Calculated properties

formula; symmetry; system; observed; functional; remark; result
Pt2HgSe3; P-3m1; -; -; DFT-LDA; -; density of states within about 0.4 eV of the Fermi energy 0.186 states/eV per atom
(110)-oriented sphalerite-type CdTe surface; -; 11.3 Å film; bulk CdTe (F-43m): band gap = 1.44 eV; DFT-LDA; -; theoretical lowest direct bandgap 1.258 eV
(010)-oriented LiAuAsCl surface; Pmmn; 14.3 Å film; -; r²SCAN+SOC; doubtful: it includes the strain energy of another functional's geometry; surface energy 0.46 J/m^2
Ta4RuNi; I422; -; -; DFT (PBE); -; "a-axis length 6.254 Å; lattice parameter c 5.067 Å; mass density 14.80 g/cc; mean NN distance 2.627 Å; min. internuclear distance 2.534 Å"
KI; Pm-3m; (110) surface, 6.1 Å film; bulk KI (rocksalt, Fm-3m): band gap = 6.0 eV; r²SCAN+D4; -; theoretical lowest direct bandgap 3.854 eV
Mg2SnGeO6; Cm; -; -; PBE+D3(BJ); doubtful; hole effective mass (harmonic mean over directions) 4.375 m_0
Au3CuSn4; C2/m; -; -; PET-OMAD-S (machine-learned potential); -; cell volume per atom 21.4 Å³ per atom
InGaAl2Sb4; P3m1; -; -; DFT (PBEsol); -; "a-axis length 4.404 Å; lattice parameter c 14.50 Å"
(110)-oriented HfW surface; Pm-3m; 9.3 Å film; -; DFT (PBE); -; E_vac − EF 4.42 eV
In3Ga3As4Sb2; P1; neutral Ga-on-As antisite (site 4 of 4), 24-atom cell, from the pure elements; -; MACE-MPA-0+D3(BJ) (machine-learned potential); -; ΔEf 0.99 eV
ZrSn3S8; R-3m; P substituting for S (next to 3 Sn), 1 in 16; -; DFT (PBE); doubtful: it includes the strain energy of another functional's geometry; ΔE_sub 1.79 eV
HfWMo2SeTe7; Pm; -; -; r2SCAN meta-GGA; -; theoretical band gap 0.00 eV
CoCu2; P-3m1; -; -; PET-OMat-S (machine-learned potential); -; bulk modulus K 157 GPa
zinc blende ZnO; -; -; band gap = 3.27 eV (zinc blende); DFT-LDA; -; theoretical band gap 0.56 eV
(001)-oriented HfZr2N3 surface; I4/mmm; 6.8 Å film; -; DFT (PBEsol); -; E_vac − EF 2.14 eV
MgCd3F8; Pm-3m; -; -; DFT (PBEsol); -; "one-third of the trace of the high-frequency dielectric tensor 2.686; static refractive index n(0) averaged over directions 1.639; extraordinary minus ordinary refractive index 0.000"
Zr2SSe3; Cm; -; -; MACE-MPA-0+D3(BJ) (machine-learned potential); -; "Voigt–Reuss–Hill shear modulus 24.38 GPa; E_Hill 59.44 GPa; VRH Poisson's ratio 0.219"
Cd2SnSe3; P-3m1; Ga substituting for Sn, 1 in 4; -; DFT (PBE); -; "a-axis length 4.104 Å; lattice parameter c 10.05 Å; mean distance between the dopant and its 6 nearest neighbours 2.916 Å; lattice volume change on a per-atom basis -2.051 %"
ZrCuSiAs; P4/nmm; Ta on the Zr site (TaZr), 1 in 8; -; WC; -; density of states within about 0.4 eV of the Fermi energy 0.228 states/eV per atom
(110)-oriented GaSb-I surface; -; 12.8 Å film; electron affinity = 4.06 eV (single crystal, (110) face, photoelectric threshold minus gap); DFT-LDA; -; electron affinity (EA) 4.31 eV
Nb; Im-3m; (110) surface, 13.8 Å film; bulk Nb (Im-3m): band gap = 0 eV (a metal, no gap); DFT (PBE); -; theoretical band gap 0.00 eV
(110)-oriented WGeSi surface; I4mm; 6.9 Å film; -; DFT (PBE); doubtful: it includes the strain energy of another functional's geometry; surface energy 1.91 J/m^2
KF; Fm-3m; -; formation enthalpy = -134.5 kcal/mol, or -2.916 eV/atom (from solid metal and gaseous halogen); r2SCAN meta-GGA; doubtful: it includes the strain energy of another functional's geometry; ΔEf -2.94 eV atom⁻¹
InGaSeTe; R3m; -; -; PBE+D3; doubtful: it includes the strain energy of another functional's geometry; ΔEf -0.39 eV atom⁻¹
GaAlP2; P3m1; neutral Ga vacancy (VGa) (site 1 of 3), 36-atom cell, from the pure elements; -; DFT-LDA; doubtful; ΔEf 4.39 eV
Hf4Co7Ge6; Im-3m; Ti on the Hf site (TiHf), 25% Ti; -; AM05; -; density of states within about 0.4 eV of the Fermi energy 0.504 states/eV per atom
Nb5W3Se8S8; P1; -; -; PBE+D3(BJ); -; average distance from Nb to its 6 nearest neighbors 2.520 Å
RuCoSi2; P4/mmm; -; -; DFT (PBE); -; "density of states within about 0.2 eV of the Fermi energy 0.480 states/eV per atom; mean magnitude of the group velocity on the Fermi surface 3.801 10⁵ m/s"
GeSi5; P21/m; -; -; r2SCAN meta-GGA; -; average distance from Ge to its 4 nearest neighbors 2.396 Å
Mg2AgCuSb2; R3m; neutral Li interstitial, 24-atom cell; -; DFT (PBE); -; density of states within about 0.4 eV of the Fermi energy 0.186 states/eV per atom
beta-Sn3N4; -; -; -; PET-MAD-S 1.6 (machine-learned potential); without LO-TO splitting; ω_max(Γ) 755 cm-1
(100)-oriented HfGeO4 surface; I-4m2; 3.8 Å film; -; DFT (PBE); doubtful: it includes the strain energy of another functional's geometry; surface energy 0.78 J/m^2